compound; symmetry; case; theory; remark; result; experimental value
Hg3Bi2S2Cl8; C2/m; ε_biax = +0.8% in the (100) plane; HSE06@PBE; -; calculated E_g^dir 4.095 eV; unstrained Hg3Bi2S2Cl8 (C2/m): band gap = 3.26 eV (optical measurement)
Mg3Ag2P2Se; P4/mmm; -; PBEsol; -; average volume per atom 18 Å^3/atom; -
Mn3Sn; Pm-3n; -; WC; "not the ground state; doubtful: it includes the strain energy of another functional's geometry"; E_form 0.3 eV atom⁻¹; -
SrAgAs; P-6m2; -; PBEsol; -; "D(E) averaged from about 0.2 eV below to about 0.2 eV above E_F 0.193 states/eV per atom; mean carrier speed at the Fermi energy 3.725 10⁵ m/s; VRH shear modulus G 30.79 GPa; VRH-averaged elastic modulus E 78.17 GPa; elastic tensor component C11 128.5 GPa; elastic tensor component C12 57.34 GPa"; -
ZrTi5AlSb2; Amm2; -; PET-OMAD-S (machine-learned potential); -; min. optical phonon freq. at Γ (imag. as negative) 82.75 cm-1; -
NiAgPd2In2; P3m1; -; PET-OMat-S (machine-learned potential); -; min. optical phonon freq. at Γ (imag. as negative) 67.72 cm-1; -
ordered Mg0.25Zn0.75Se0.75Te0.25; Amm2; -; PBEsol; -; min. optical phonon freq. at Γ (imag. as negative) 47.53 cm-1; -
Sr2ZrSnO6; C2/m; -; r2SCAN; -; E_form -3.1 eV atom⁻¹; -
P2Te3; C2/m; -; r2SCAN+D3(BJ); -; "theoretical density 5.711 g/cm3; average nearest-neighbour interatomic distance 2.753 Å; cell parameter a 6.739 Å; cell parameter along the b axis 3.892 Å; lattice constant c 9.860 Å; β (conventional cell) 90.02 °"; -
IrRu4Ag3; P3m1; -; PBEsol; -; calculated bandgap 0.0 eV; -
Na2O; Fd-3m; +2% biaxial strain in the (111) plane, other dimensions held; r2SCAN0; -; calculated bandgap 3.1 eV; -
GaB4As3PSb; P1; under biaxial strain of +2% in the (100) plane, other dimensions fixed; PBEsol; -; m_e* 0.30 m0; -
SrIn; R-3m; initially CuPt-type; PET-OMAD-S (machine-learned potential); -; E_form -0.2 eV atom⁻¹; -
C4H9PO4Se; Pc; pressure: 4 GPa; DD-r2SCANH; -; calculated bandgap 6.7 eV; -
C8H8Br4; P2_1/c; pressure: 1 GPa; HSE06+D3(BJ); -; average volume per atom 12 Å^3/atom; C8H8Br4 (P21/c) at ambient pressure: volume = 13.40 Å³/atom (173 K, diffraction)
Ti3Ir2NiIn2Si; Ama2; -; r2SCAN; -; "D(E) averaged from about 0.4 eV below to about 0.4 eV above E_F 0.409 states/eV per atom; energy relative to the ordered Amm2 structure 31.87 meV per atom"; -
La2Li3AlSn4; P-4m2; -; r2SCAN; -; average volume per atom 23 Å^3/atom; -
Ag2AlGaTe4; I-4; -; r2SCAN; -; directionally averaged hole effective mass (harmonic mean) 0.246 m0; -
PdPtSe2O6; P-1; -3% uniaxial strain along [001]; B1WC; -; calculated bandgap 2.3 eV; -
niobium pentafluoride (NbF5); P4/n; pressure: 3 GPa; rev-vdW-DF2; doubtful; directionally averaged hole effective mass (harmonic mean) 6.080 m0; -
Sr3Hg2Sn2; Immm; -; AM05; doubtful: it includes the strain energy of another functional's geometry; E_form -0.6 eV atom⁻¹; -
La2FeCdO6; R-3; -; PET-OMat-S (machine-learned potential); -; "elastic tensor component C11 191.4 GPa; elastic tensor component C12 108.4 GPa; elastic tensor component C13 61.95 GPa; elastic tensor component C33 177.0 GPa; elastic tensor component C44 4.15 GPa"; -
Zr3Pd3Al2Ga; Amm2; -; WC; -; D(E) averaged from about 0.2 eV below to about 0.2 eV above E_F 0.443 states/eV per atom; -
osmium tetraphosphide (OsP4); C222_1; -; HSE06; -; average volume per atom 15 Å^3/atom; -
Na2LiSbSe4; I-4; on the lattice of Na2LiPSe4; DD-r2SCANH; -; calculated bandgap 2.6 eV; -
Ba2LuTaO6; P4/mmm; -; WC; doubtful: it includes the strain energy of another functional's geometry; E_form -3.3 eV atom⁻¹; -
InRuO3; Pnma; at the lattice parameters of YRuO3; WC; -; calculated bandgap 0.0 eV; -
HgCd2S2Se; I4mm; -; MACE-MPA-0 (machine-learned potential); -; "VRH shear modulus G 24.76 GPa; VRH-averaged elastic modulus E 65.83 GPa; elastic tensor component C11 98.42 GPa; elastic tensor component C12 47.67 GPa; elastic tensor component C13 48.17 GPa; elastic tensor component C33 93.03 GPa"; -
SnMgSSe; -; 2D sheet, +0.75% in-plane biaxial strain; PBEsol; -; "directionally averaged hole effective mass (harmonic mean) 1.378 m0; strain-induced change in total energy 0.919 meV per atom; average in-plane stress (tensile positive) 0.696 N/m"; -
Mo3Mg; Pm-3n; at the lattice parameters of Mo3Zn; r2SCAN; -; "D(E) averaged from about 0.2 eV below to about 0.2 eV above E_F 0.738 states/eV per atom; VRH shear modulus G 101.6 GPa; VRH-averaged elastic modulus E 268.2 GPa; elastic tensor component C11 447.9 GPa; elastic tensor component C12 147.2 GPa; elastic tensor component C44 77.82 GPa"; -
Hf2AlO5; Cmcm; -; LDA; -; calculated bandgap 0.0 eV; -
MnZnGa4O8; F-43m; ε_biax = -1% in the (111) plane; PBEsol; -; calculated bandgap 0.5 eV; -